Computed values

monteponite (CdO), -4.5% uniaxial strain along [001] | optB88-vdW | DOS within ~0.2 eV of E_F 0.148 states/eV per atom | strain energy 13.67 meV/atom | uniaxial tensile stress (negative in compression) -7.488 GPa
Hf2Ni3CuAl2 in P3m1 | MN12-SX | DOS within ~0.2 eV of E_F 0.236 states/eV per atom
Au6InAl in P4/mmm | LDA | DOS within ~0.2 eV of E_F 0.333 states/eV per atom
Ti3NbCu2 in P4/mmm | OFR2 | DOS within ~0.2 eV of E_F 1.474 states/eV per atom
TiTe2 in P6_3/mmc | r2SCAN+rVV10 | DOS within ~0.2 eV of E_F 0.356 states/eV per atom
AlSb2GaN4 in I-4 | TASK | DOS within ~0.2 eV of E_F 0.206 states/eV per atom
Hf2Si3N5 in I4/mmm | LDA | DOS within ~0.2 eV of E_F 0.209 states/eV per atom
Co5Si3 in Cmmm | v2-sregTM | DOS within ~0.2 eV of E_F 0.395 states/eV per atom | near-E_F spin polarization 28.14 % | largest atomic spin magnetic moment 0.648 Bohr magnetons
ZrVMoN3 in I4mm | PBEsol | DOS within ~0.2 eV of E_F 0.429 states/eV per atom
SrMg2Ag2 in I4/mmm | HSE06 | DOS within ~0.2 eV of E_F 0.505 states/eV per atom
Mg2ZrRu4Ge in P4/mmm | SOGGA | DOS within ~0.2 eV of E_F 0.950 states/eV per atom
Ag9Cu in Pmmm | LDA (VWN) (remark: doubtful: the k-mesh, or the interpolation on it, may be too coarse) | DOS within ~0.2 eV of E_F 0.256 states/eV per atom
CrCu5P in P4/mmm | PBEsol (remark: not the ground state) | DOS within ~0.2 eV of E_F 0.551 states/eV per atom | near-E_F spin polarization 29.35 % | largest atomic spin magnetic moment 3.408 Bohr magnetons | element-resolved orbital moment for the most magnetic element -0.018 Bohr magnetons
HfNbMnFe in F-43m | r2SCAN | DOS within ~0.2 eV of E_F 0.289 states/eV per atom | average band velocity magnitude at E_F 4.056 10⁵ m/s | G_Hill 97.77 GPa | E_VRH 253.4 GPa | C11 409.4 GPa | C12 105.8 GPa
V2WNb2 in R-3m | HSE06 | DOS within ~0.2 eV of E_F 0.906 states/eV per atom | G_Hill 50.70 GPa | E_VRH 140.8 GPa | C11 287.6 GPa | C12 201.0 GPa | C13 173.9 GPa
Sc2MnFeIr2Al2 in P-4m2 | PBEsol | DOS within ~0.2 eV of E_F 0.638 states/eV per atom | near-E_F spin polarization -50.76 % | largest atomic spin magnetic moment 2.935 Bohr magnetons | magnetocrystalline anisotropy energy E_MCA (positive favors an easy axis) 0.086 meV/atom | K_MCA (> 0 for an easy axis) 0.959 MJ/m³ | element-resolved orbital moment for the most magnetic element 0.085 Bohr magnetons
CaRhSe3 in Cmcm, -1% biaxial strain in the (001) plane | r2SCAN | DOS within ~0.2 eV of E_F 0.469 states/eV per atom | strain energy 1.487 meV/atom | average in-plane normal stress (+ tensile, − compressive) -1.200 GPa
U3Si2B2 in I4/mmm | r2SCAN | DOS within ~0.2 eV of E_F 1.077 states/eV per atom | near-E_F spin polarization 26.67 % | largest atomic spin magnetic moment 1.427 Bohr magnetons
MgZrPd2 in P4/mmm | PBEsol | DOS within ~0.2 eV of E_F 0.773 states/eV per atom | average band velocity magnitude at E_F 3.906 10⁵ m/s | energy relative to the Fm-3m phase 27.15 meV/atom
Co4Fe3Ni in P-4m2 | HSE06 | DOS within ~0.2 eV of E_F 0.345 states/eV per atom | near-E_F spin polarization -52.03 % | largest atomic spin magnetic moment 3.244 Bohr magnetons
PdTe5 in C2/m | r2SCAN (remark: doubtful: it relaxed to a cell whose proportions differ from the given one's by over 8%) | DOS within ~0.2 eV of E_F 0.141 states/eV per atom
U2Pd2Sn in P4/mbm | PBEsol+SOC | DOS within ~0.2 eV of E_F 2.540 states/eV per atom | largest atomic spin magnetic moment 1.589 Bohr magnetons | magnitude of the largest atomic orbital magnetic moment 2.310 Bohr magnetons; vs experiment: ordered moment 1.89 μB (for U)
SrRhO3 in P6_3/mmc | LDA | DOS within ~0.2 eV of E_F 0.454 states/eV per atom
Co3Sn2S2 in R-3m | LDA | DOS within ~0.2 eV of E_F 0.532 states/eV per atom | near-E_F spin polarization 23.97 % | largest atomic spin magnetic moment 0.296 Bohr magnetons; vs experiment: ordered moment 0.28 μB (rhombohedral shandite, single crystal, for Co, 8 K, elastic neutron scattering)
IrRh6Zn in P4/mmm | TM (remark: doubtful: the average over energy may be far from the value at the Fermi level itself, and can even change the other way) | DOS within ~0.2 eV of E_F 0.950 states/eV per atom
In4SnC2Te in P-6m2 | r2SCAN | DOS within ~0.2 eV of E_F 0.299 states/eV per atom
La2VAlO6 in P4/mmm | LDA | DOS within ~0.2 eV of E_F 0.202 states/eV per atom | near-E_F spin polarization 98.69 % | largest atomic spin magnetic moment 1.878 Bohr magnetons
W3CAs in Cmcm | HSE06 | DOS within ~0.2 eV of E_F 0.497 states/eV per atom
CoNi3Al4 in Pmmm, +1% biaxial strain in the (100) plane | LDA | DOS within ~0.2 eV of E_F 0.475 states/eV per atom
SrIr2B2 in Fddd | OFR2 | DOS within ~0.2 eV of E_F 0.174 states/eV per atom
Ag3Sn4 in R-3m | PBEsol (remark: doubtful: the k-mesh, or the interpolation on it, may be too coarse) | DOS within ~0.2 eV of E_F 0.433 states/eV per atom
IrNi5 in P-62m | vdW-DF-cx | DOS within ~0.2 eV of E_F 1.689 states/eV per atom | near-E_F spin polarization -47.75 % | largest atomic spin magnetic moment 0.655 Bohr magnetons